Computed values

compound & symmetry & system & method & remark & result & lab value \\
\hline
RuRhAl2 & P4/mmm & (110) surface, 8.4 Å film & PW91 & doubtful: it includes the strain energy of another functional's geometry & surface energy 2.1 J m⁻² & - \\
tin mercury selenide SnHgSe$_{2}$ & Cm, monoclinic & two-dimensional (2D) nanosheet, 1-layer slab & PBE+D3 & - & CBM effective mass 0.35 m_0 & - \\
MgCdHf$_{2}$Re$_{4}$Fe$_{4}$ & P1, triclinic & - & rev-vdW-DF2 & - & magnetization M 0.3 μB per atom & - \\
gallium aluminum sulfide GaAlS$_{3}$ & P-1, triclinic & neutral sulfur-on-aluminum antisite, 30-atom simulation cell & PBE+D4 & - & net spin magnetic moment per cell 1 Bohr magnetons; largest single-site spin moment (m$_{max}$) 0.350 Bohr magnetons & - \\
zinc-blende GaP & F-43m & neutral Ga-on-P antisite, 32-atom cell & r²SCAN+D3(BJ) & doubtful: the moment doesn't fit the electron count, so bands are partly filled on this k-mesh & net spin magnetic moment per cell 0.889 Bohr magnetons; largest single-site spin moment (m$_{max}$) 0.123 Bohr magnetons & - \\
Ca$_{6}$CoNiTi$_{2}$O$_{12}$ & R32, rhombohedral & - & CHGNet 0.3.0 (machine-learned potential) & - & VRH shear modulus G 47.24 GPa; Hill Young's modulus E$_{H}$ 123.1 GPa; ω$_{max}$(Γ) of the simulation cell 605.3 1/cm; mixing enthalpy with respect to R-3c Ca$_{3}$NiTiO$_{6}$ and R-3c Ca$_{3}$CoTiO$_{6}$ -0.242 meV atom⁻¹; ν$_{VRH}$ 0.303; polycrystalline longitudinal sound velocity 6.487 km s⁻¹ & - \\
MgO & Fm-3m & (110) surface, 16.5 Å film & PBE+D3(BJ) & doubtful: it includes the strain energy of another functional's geometry & surface energy 2.7 J m⁻² & MgO (Fm-3m): mean surface energy = 1 J/m² (298 K, in vacuum) \\
rock-salt YbS & Fm-3m & (001) surface, 11.3 Å film & HSEsol & 4f levels left out & E$_{vac}$ − E$_{VBM}$ 5.7 eV & - \\
ordered Zr$_{0.5}$Ti$_{0.5}$N & Pmmn, orthorhombic & - & PBEsol & - & average volume per atom 11 Å³/atom & - \\
η-AuSn$_{4}$ & Ccce, orthorhombic & - & PBEsol & - & average volume per atom 25 Å³/atom & AuSn4 (Aea2): volume = 24.84 Å³/atom (diffraction) \\
full-Heusler Co$_{2}$MnGa & - & - & PBE & - & DOS within ~0.4 eV of E$_{F}$ 0.640 states/eV per atom; spin polarization near the Fermi level 56.93 %; largest single-site spin moment (m$_{max}$) 2.742 Bohr magnetons & ordered moment = 3 μB (L21, for Mn) \\
palladium nickel silicide PdNiSi$_{4}$ & R-3m, rhombohedral & neutral nickel-on-silicon antisite (10-fold site), 24-atom cell, chemical potentials of the pure elements & PBEsol & - & ΔE$_{f}$ -0.6 eV & - \\
silicon(IV) sulfide (SiS$_{2}$) & - & two-dimensional (2D) nanosheet & r²SCAN+D3(BJ) & - & E$_{vac}$ − E$_{VBM}$ 5.8 eV & - \\
(100) intermetallic Mn$_{2}$Fe$_{2}$Co surface & C2/m, monoclinic & film 11.5 angstroms in thickness & PBEsol & - & DOS within ~0.2 eV of E$_{F}$ 1.243 states/eV per atom; spin polarization near the Fermi level 20.51 %; largest single-site spin moment (m$_{max}$) 2.774 Bohr magnetons & - \\
TiMoS$_{2}$Se$_{2}$ & P-6m2, hexagonal & neutral missing selenium atom, 24-atom simulation cell & LDA & doubtful & DOS within ~0.4 eV of E$_{F}$ 0.424 states/eV per atom & - \\
(001) FeB-type titanium monosilicide surface & - & film 9.9 angstroms in thickness & PBE & doubtful: it includes the strain energy of another functional's geometry & surface energy 2.4 J m⁻² & - \\
MnFePBr & Pmm2, orthorhombic & two-dimensional (2D) nanosheet, 3 ML & rVV10 & - & cleavage energy 0.6 J m⁻² & - \\
(100) ordered Si$_{2.5}$Ge$_{1.5}$C surface & I-4m2, tetragonal & film 7.1 angstroms in thickness & PET-OMAD-S (machine-learned potential) & - & surface energy 1.1 J m⁻² & - \\
NiIBr & - & two-dimensional (2D) nanosheet & PBEsol & doubtful & electron affinity 4.7 eV & - \\
(110) intermetallic TiTaAl$_{2}$ surface & Pmmm, orthorhombic & film 4.6 angstroms in thickness & r2SCAN & doubtful: it includes the strain energy of another functional's geometry & surface energy 2.0 J m⁻² & - \\
MnSb$_{2}$F$_{12}$ & P-1, triclinic & two-dimensional (2D) nanosheet, 2 ML & rVV10 & doubtful & harmonic mean of the directional hole effective masses 3.010 m_0 & - \\
B$_{12}$GeC$_{2}$ & Cm, monoclinic & - & PBE & doubtful: it includes the strain energy of another functional's geometry & mixing enthalpy with respect to Cm B$_{4}$C and Cm B$_{4}$Ge -35.53 meV atom⁻¹ & - \\
PbCdTe2 & R3m & sheet, 2 layers & r²SCAN+D3(BJ) & - & cleavage energy 0.3 J m⁻² & - \\
(110) intermetallic LiPd$_{2}$Cu surface & Fm-3m, cubic & film 4.2 angstroms in thickness & PBE & - & mean nearest-neighbor separation 2.586 Å; film thickness (nucleus to nucleus) 2.774 Å; minimum interatomic distance 2.560 Å & - \\